First-principles data

* monazite-type SrCrO4: HSEsol computed band gap 4.43 eV [measured: band gap 2.45 eV (monazite-type, optical absorption)]
* monoclinic InCl3 (space group C2/m): DFT-HSE06 computed band gap 5.15 eV
* cubic ZrW2O8 (space group P213), on the r2SCAN structure: G₀W₀@PBE computed band gap 5.77 eV [measured: band gap 4.0 eV]
* orthorhombic HgCdSBr (space group Cmmm): r2SCAN-L computed band gap 0.00 eV [measured: HgCdSBr (orthorhombic): band gap 2.41 eV]
* orthorhombic Li4GeS4 (space group Pnma): optB86b-vdW computed band gap 2.39 eV [measured: band gap 4.13 eV (orthorhombic)]
* monoclinic ICl (space group P21/c): DFT-r2SCAN computed band gap 2.00 eV
* Ag3CuS2 (space group I41/amd), on the r2SCAN structure: LAK computed band gap 0.82 eV [measured: band gap 1.05 eV (room-temperature tetragonal, powder, 300 K, diffuse reflectance)]
* Magnéli phase V5O9, on the r2SCAN+U structure: HLE17 computed band gap 0.00 eV [measured: band gap 0.2 eV]
* trigonal Ba3Bi2TeO9 (space group P-3c1), on the r2SCAN structure: G₀W₀@r2SCAN computed band gap 3.60 eV
* zircon-type LuVO4 (space group I41/amd): BLYP computed band gap 2.83 eV [measured: band gap 3.76 eV (optical absorption)]
* pyrite-type ZnS2: HSE06+D3 computed band gap 2.53 eV [measured: band gap 2.7 eV]
* tetragonal Tl4CdI6 (space group P4/mnc), on the r2SCAN+rVV10 structure: PBEsol-1/2 computed band gap 3.22 eV [measured: band gap 2.8 eV]
* monoclinic MnWO4 (space group P2/c): DFT-PBE computed band gap 1.37 eV
* BaMnO3 (space group P63mc), on the r2SCAN+U structure: LC-ωPBE computed band gap 9.26 eV
* P2Se5 (space group P21/c): PBE0 computed band gap 3.13 eV
* monoclinic Gd(NO3)(OH)2 (space group P21): HSEsol computed band gap 5.73 eV
* alamosite (PbSiO3): DFT-r2SCAN computed band gap 3.49 eV
* monoclinic ZnB12O14(OH)10 (space group P21/c): vdW-DF2 computed band gap 5.48 eV
* orthorhombic LiGaSe2: PBE0 computed band gap 3.85 eV [measured: band gap 3.57 eV]
* monoclinic InBr3 (space group C2/m): B3LYP (remark: it relaxed far from the starting structure) computed band gap 4.14 eV
* xenotime YPO4, on the r2SCAN structure: G₀W₀@HSE06 computed band gap 9.71 eV [measured: optical gap 8.55 eV (powder, 7 K, exciton peak in VUV luminescence excitation spectrum)]
* monoclinic Na2In2GeS6 (space group Cc), on the r2SCAN+rVV10 structure: r2SCANh computed band gap 3.38 eV [measured: band gap 3.17 eV (powder, 298 K, UV-vis diffuse reflectance)]
* zircon-type BiVO4: HSE06+D3 computed band gap 3.73 eV
* CeRu4P12 (space group Im-3): r2SCANh computed band gap 0.55 eV [measured: band gap 0.08 eV (filled skutterudite, NMR)]
* orthorhombic TlPbI3 (space group Cmcm), on the r2SCAN+rVV10 structure: DFT-HSE06 computed band gap 2.76 eV [measured: band gap 2.25 eV (single crystal)]
* monoclinic perovskite BiMnO3 (space group C2/c): rVV10 computed band gap 0.00 eV [measured: band gap 0.9 eV (monoclinic distorted perovskite, powder, soft X-ray emission and absorption)]
* cubic HoNiSb (space group F-43m), on the r2SCAN structure: DFT-HSE06 (remark: 4f levels left out) computed band gap 0.44 eV [measured: band gap 0.15 eV (thermal activation gap)]
* Pb7Bi4Se13 (space group C2/m), on the r2SCAN+rVV10 structure: HISS computed band gap 1.10 eV [measured: band gap 0.29 eV (monoclinic)]
* orthorhombic Al2W3O12 (space group Pbcn): PBE0 computed band gap 6.97 eV
* antimonselite (Sb2Se3): r2SCANh computed band gap 1.61 eV [measured: band gap 1.15 eV]
* MgAgAs-type ErPdSb: HSE06, corrected for spin-orbit coupling (remark: 4f levels left out) computed band gap 0.36 eV [measured: band gap 0.28 eV (polycrystal, Arrhenius slope of high-temperature resistivity)]
* cubic VO: r2SCAN+D4 computed band gap 1.56 eV